Simulation summary

Q: What does DD-r2SCANH with spin-orbit coupling give for NaAsSe2 (Cc)?
A: The theoretical band-gap energy is 2.0 eV.
Experimentally, NaAsSe2 (gamma, monoclinic Pc) has a band gap of 1.87 eV (powder, 300 K, diffuse reflectance).

Q: What does linear response in r2SCAN give for Ca$_2$N (No. 166)?
A: The electron-phonon mass enhancement parameter λ is 0.10.

Task: estimate the HSE06 with spin-orbit coupling result for MgGa$_2$As$_2$Te$_2$S$_2$ (No. 166).
Answer: HSE06+SOC band gap 0.10 eV and E$_{inv}$ (HSE06, negative for inverted bands) 0.11 eV

Task: estimate the r2SCAN+rVV10 result for GaAsHI (No. 156).
Answer: ΔH$_f$ -0.3 eV atom⁻¹